Q: What does DFT-r2SCAN give for TlNaSeTe in I212121?
A: The hole mass (harmonic mean over directions) is 0.427 m_e, the shear modulus (Hill average) is 5.88 GPa, the Young's modulus (Hill average) is 16.13 GPa, the Poisson's ratio (Hill average) is 0.372 and the longitudinal speed of sound in a polycrystal is 2.383 km/s.

Q: What does DFT-r2SCAN give for ordered Ga0.625Al0.375Sb in P3m1?
A: The hole mass (harmonic mean over directions) is 0.121 m_e.

Task: estimate the SCAN+rVV10 result for AgCaSb in P63mc (remark: doubtful: the gap is so narrow that the bands may be inverted).
Answer: hole mass (harmonic mean over directions) 0.263 m_e
Experiment gives AgCaSb (Pnma) a hole mass of 0.5 m_e (polycrystal, 323 K, Seebeck and Hall data).

Q: What does DFT-r2SCAN give for WSr2BaO6 in C2/m?
A: The hole mass (harmonic mean over directions) is 3.195 m_e and the highest zone-centre vibration of the computed cell is 792.6 cm⁻¹.

Task: estimate the DFT-r2SCAN result for Al5GaN6 in P31m.
Answer: hole mass (harmonic mean over directions) 0.703 m_e

Task: estimate the WC result for ordered AlSb0.4As0.6 in Cm (remark: doubtful).
Answer: hole mass (harmonic mean over directions) 0.216 m_e

Q: What does DFT-PBEsol give for NaCs2P in P63/mmc?
A: The hole mass (harmonic mean over directions) is 2.255 m_e, the shear modulus (Hill average) is 5.85 GPa, the Young's modulus (Hill average) is 14.34 GPa, the elastic constant C11 is 29.21 GPa, the elastic constant C12 is 10.48 GPa and the elastic constant C13 is 8.23 GPa.

Q: What does LDA (VWN) give for TiHfZnMgN4 in P2/m (remark: doubtful)?
A: The hole mass (harmonic mean over directions) is 0.410 m_e.

Q: What does r2SCAN+D3(BJ)-ATM give for Ca8N4Se in F-43m (remark: doubtful)?
A: The hole mass (harmonic mean over directions) is 1.221 m_e.

Q: What does r2SCAN+rVV10 give for SiSb2S4 in R-3m?
A: The hole mass (harmonic mean over directions) is 0.322 m_e.

Q: What does DFT-r2SCAN give for NiNa2Br5 in I4mm (remark: doubtful: it relaxed to a cell whose proportions differ from the given one's by over 8%)?
A: The hole mass (harmonic mean over directions) is 1.059 m_e and the largest spin moment on one atom is 0.937 μB.

Task: estimate the vdW-DF-cx result for V2Mn3O8 in P-1.
Answer: hole mass (harmonic mean over directions) 1.562 m_e and largest spin moment on one atom 4.448 μB
When V2Mn3O8 (Cmce) is measured, the ordered moment is 3.9 μB (for Mn, 3.04 K, neutron powder diffraction).